DFT results

Within HSEsol, Ir2SiSb2Te [P2_1, monoclinic] is found to have a calculated least direct gap of 1.38 eV, a calculated band gap with spin-orbit coupling of 1.08 eV, a density of 10.73 g/cm³ and an energy above competing phases of 86 meV/atom. the Ta-W compound TaW2 [P4/mmm, tetragonal] was studied in DFT-r2SCAN, where its bulk modulus equals 280 GPa. Mn2TeS [Pmn2_1, orthorhombic] was studied in r²SCAN+rVV10, where its largest longitudinal piezoelectric stress coefficient equals 0.36 C/m², its largest longitudinal piezoelectric strain coefficient equals 10.5 pC/N, its largest piezoelectric shear coefficient equals 10.2 pC/N, its hydrostatic piezoelectric coefficient equals 3.8 pC/N, its least principal strain coefficient in a field along the polar axis equals -4.6 pC/N and its largest transverse coefficient e31,f of a clamped film equals 0.22 C/m². Within DFT-r2SCAN, the (0 0 1) surface of SrLaAlO4 (strontium lanthanum aluminum oxide) [P2_1/c, monoclinic] is found to have an ionization potential of 4.47 eV. ScZr4B4C3 [P3m1] was studied in phonons alone in r²SCAN, at 300 K, where its mean free path of electrons at 300 K in r2SCAN equals 5.7 nm. Within DFT-HSE06, MoO3 (molybdenum oxide) [P2_1/c, monoclinic] is found to have a volume of 12.8 Å³/atom. In experiments on MoO3 (Pnma), the volume is 12.69 Å³/atom (diffraction). HgAu2O4 (mercury gold oxide) [I4_1/a, tetragonal] was studied in r²SCAN+rVV10, where its bulk modulus equals 122 GPa. Within Meep, on r²SCAN+U with the gap of HSE06, zircon ScVO4 is found to have a wire-grid extinction ratio at 248 nm of 7.2 dB and a wire-grid transmittance at 248 nm of 73 %. cubic Sc2O3 [Ia-3] was studied in DFT-r2SCAN, where its density equals 3.86 g/cm³, its energy above competing phases equals -895 meV/atom and its cohesive energy equals 7.16 eV/atom. Experiment gives it a density of 3.864 g/cm³ (powder, given as specific gravity) and a cohesive energy of 7.07 eV per atom (heats of formation). Within DFT-r2SCAN, Hg2WO5 (mercury tungsten oxide) [P1, triclinic] is found to have a formation energy of -1.30 eV/atom. Within DFT-r2SCAN, the Sr-Pt-Au compound Sr2Pt2Au [Cmce, orthorhombic] is found to have a magnetic moment of 0.00 μB/atom. MgWO4 (magnesium tungsten oxide) [P-43m, cubic] was studied in r²SCAN+U, where its shear modulus equals 33 GPa and its Young's modulus equals 91 GPa. CuMn2InTe4 (copper manganese indium telluride) [I-42m, tetragonal] was studied in a learned potential, quasi-harmonic to first order, on a structure that the potential relaxed and DFT didn't, where its thermal expansion along c at 300 K by a learned potential equals 2.0 10⁻⁶/K. Sc4AsS3 [I4/mmm, tetragonal] was studied in DFT-r2SCAN, where its density equals 3.95 g/cm³, its energy above competing phases equals 9 meV/atom, its cohesive energy equals 5.47 eV/atom and its states at Fermi level equals 0.45 per eV per atom. Sc4N3 (scandium nitride) [C2/m, monoclinic] was studied in DFT-r2SCAN, where its density equals 3.97 g/cm³, its energy above competing phases equals 12 meV/atom, its cohesive energy equals 6.23 eV/atom and its states at Fermi level equals 0.31 per eV per atom. The (11-26) surface of Rb2Na2Sn2Sb2BrCl [R3m, rhombohedral] was studied in r²SCAN+rVV10 (remark: may be polar), where its surface energy equals 0.48 J/m2. SrB2O4 [Pbcn, orthorhombic] was studied in DFT-HSE06, where its calculated band gap equals 6.84 eV. Within DFT-r2SCAN, the Mg-Hf-Zr compound MgHfZr [I4mm, tetragonal] is found to have a magnetic moment of 0.00 μB/atom. Within rev-vdW-DF2, Be2B3C2N7 [P1] is found to have a density of 2.28 g/cm³ and an energy above competing phases of 30 meV/atom. Within DFT-r2SCAN, Ba3HfNb4O15 (barium hafnium niobium oxide) [P4bm, tetragonal] (remark: without LO-TO splitting) is found to have a highest zone-center phonon of 881 cm-1. Zr3B4S [P63/mmc] was studied in DFT-r2SCAN, where its resistivity at 300 K equals 10.6 μΩ cm. ReAlSi [I4mm] was studied in r²SCAN+rVV10, where its density equals 9.97 g/cm³, its energy above competing phases equals 14 meV/atom and its cohesive energy equals 6.03 eV/atom. GaAl3O6 (gallium aluminum oxide) [R3, rhombohedral] (temperature: 300, grain: 20) was studied in DFT-r2SCAN, where its lattice thermal conductivity in its best direction at 300 K by the Boltzmann equation in r2SCAN equals 19.59 W/(m K), its mean lattice thermal conductivity with one isotope of each element at 300 K by the Boltzmann equation in r2SCAN equals 18.72 W/(m K), its share of the heat-carrying phonons' scattering that is by four-phonon collisions at 300 K by the Boltzmann equation in r2SCAN equals 2.7 %, its free path beyond which half of the heat is carried at 300 K by the Boltzmann equation in r2SCAN equals 80.3 nm, its lattice thermal conductivity along a at 300 K by the Boltzmann equation in r2SCAN equals 18.12 W/(m K) and its lattice thermal conductivity along b at 300 K by the Boltzmann equation in r2SCAN equals 18.12 W/(m K). Within DFT-PBEsol, MgNi4H4 (magnesium nickel hydride) [I4/m, tetragonal] is found to have a bulk modulus of 148 GPa. 2H-MoSe2 [P63/mmc] was studied in r²SCAN+rVV10, where its formation energy equals -0.76 eV/atom. In the lab, it shows a formation enthalpy of -234.2 kJ/mol (powder, 298.15 K, fluorine-combustion calorimetry). In4Se2S [Pnnm] was studied in r²SCAN+rVV10, where its shear modulus equals 18 GPa and its Young's modulus equals 47 GPa. PbSi2O6 [C2/c, monoclinic] was studied in r²SCAN+rVV10, where its shear modulus equals 48 GPa and its Young's modulus equals 121 GPa. Au6Sn7Si3P12 [R3, rhombohedral] (temperature: 300) was studied in r²SCAN+rVV10, where its share of the heat-carrying phonons' scattering that is by four-phonon collisions at 300 K by the Boltzmann equation in r2SCAN equals 19.3 % and its free path beyond which half of the heat is carried at 300 K by the Boltzmann equation in r2SCAN equals 2.1 nm. CrWO4 (chromium tungsten oxide) [P-42_1m, tetragonal] was studied in DFT-HSE06, where its formation energy equals -2.15 eV/atom. Co2AlGe2 (cobalt aluminum germanide) [P3m1, trigonal] was studied in r²SCAN+rVV10, where its shear modulus equals 93 GPa and its Young's modulus equals 238 GPa. Within DFT-r2SCAN, NaVO3 (sodium vanadium oxide) [R3c, rhombohedral] is found to have an electronic permittivity by r2SCAN of 5.10. BaCa2 [I4/mmm] was studied in DFT-r2SCAN, where its largest atomic moment equals 0.09 μB, its magnetisation equals 0.00 T, its size of the spin polarisation at Fermi level equals 0.00 % and its lead of parallel spins over the best other order equals -13 meV per magnetic atom.